- cubic NiPtAl<sub>2</sub> [Fm-3m]: r²SCAN+rVV10 G-modulus 56 GPa, elastic modulus 154 GPa
- rhombohedral SnB<sub>3</sub>O<sub>6</sub> [R3]: DFT (r2SCAN) mean atomic volume 12.0 A^3/atom
- rhombohedral Y<sub>3</sub>IrO<sub>6</sub> [R-3]: hybrid DFT (HSE06) calculated E<sub>g</sub>^dir 3.67 eV
- trigonal Sr<sub>4</sub>Ag<sub>7</sub>Se<sub>8</sub> [P3m1]: DFT (r2SCAN) B<sub>0</sub> 48 GPa
- monoclinic Li<sub>2</sub>ZnSnSe<sub>2</sub>S<sub>2</sub> [Pc]: DFT (r2SCAN) magnetization M 0.00 μB/atom
- LuWO4Cl [P4/nmm]: G0W0 from r²SCAN min. E<sub>g</sub>^dir (G0W0, r2SCAN start) 7.00 eV, E<sub>g</sub>,dir − E<sub>g</sub> (G0W0 on r2SCAN) 0.00 eV
- monoclinic Mg<sub>15</sub>OsBr<sub>6</sub>Cl<sub>26</sub> [C2/m]: r²SCAN+rVV10 heat of formation -2.00 eV/atom
- orthorhombic Mg<sub>3</sub>Pt<sub>7</sub>Au<sub>4</sub> [Cmmm]: DFT (r2SCAN) magnetization M 0.00 μB/atom
- NaLa2Al3Hf2O12 [I41/acd]: an estimate of Ce³⁺'s light (r²SCAN+U ΔSCF and a learned potential's force constants, scaled to measurement) estimated E<sub>em</sub> (Ce³⁺, 5d→4f) 2.69 eV
- WMn4Pb4 [C2/m]: DFT (r2SCAN) density 10.20 g/cm3, formation energy with respect to competing phases 265 meV atom⁻¹, atomisation energy per atom 3.31 eV/atom, electronic DOS g(E<sub>F</sub>) 0.52 per eV per atom
- hexagonal SrIn<sub>2</sub>P<sub>2</sub> (20-21) [P6<sub>3</sub>/mmc]: r²SCAN+rVV10 (remark: may be polar) E<sub>surf</sub> 0.94 J/m2
- cubic pyrochlore Y<sub>2</sub>Ge<sub>2</sub>O<sub>7</sub>: r²SCAN+rVV10 magnetization M 0.00 μB/atom
- triclinic Ga<sub>21</sub>Si<sub>2</sub>As<sub>21</sub> [P1]: r²SCANh heat of formation -0.43 eV/atom
- rhombohedral HgCd<sub>4</sub>Te<sub>5</sub> [R3m]: r²SCAN+rVV10 density 6.18 g/cm3, formation energy with respect to competing phases 2 meV atom⁻¹, atomisation energy per atom 2.30 eV/atom
- tetragonal Ba<sub>2</sub>AgHfAsO<sub>3</sub> [P4/nmm]: hybrid DFT (HSE06) calculated VBM–CBM gap 0.41 eV
- Cs2Cu2MgI6 [P21/m]: r²SCAN+rVV10 density 4.83 g/cm3, formation energy with respect to competing phases 14 meV atom⁻¹, atomisation energy per atom 2.91 eV/atom
- orthorhombic MoAl<sub>2</sub> [Immm]: DFT (r2SCAN) magnetization M 0.00 μB/atom
- orthorhombic Cu<sub>9</sub>O<sub>2</sub> [Immm]: DFT (r2SCAN) magnetization M 0.00 μB/atom
- trigonal Bi<sub>4</sub>Sb<sub>2</sub>Te<sub>3</sub> [P-3m1]: hybrid DFT (HSE06) calculated VBM–CBM gap 0.00 eV
- cubic HgCd<sub>7</sub>Te<sub>8</sub> (110) [F-43m]: r²SCAN+rVV10 E<sub>surf</sub> 0.36 J/m2
- tetragonal SrGeF<sub>6</sub> [P4<sub>2</sub>/m]: DFT (r2SCAN) mean atomic volume 13.4 A^3/atom
- orthorhombic B<sub>3</sub>AsO<sub>6</sub> [P2<sub>1</sub>2<sub>1</sub>2<sub>1</sub>]: Slack's formula on r²SCAN+rVV10's elastic constants lattice thermal conductivity estimated with the Slack equation at 300 K 1.5 W/mK
- Cs2Mg3HfSe6 [P21/c]: r²SCAN+rVV10 heat of formation -1.51 eV/atom
- hexagonal NaTaN<sub>2</sub> [P-62m]: hybrid DFT (HSE06) calculated E<sub>g</sub>^dir 3.53 eV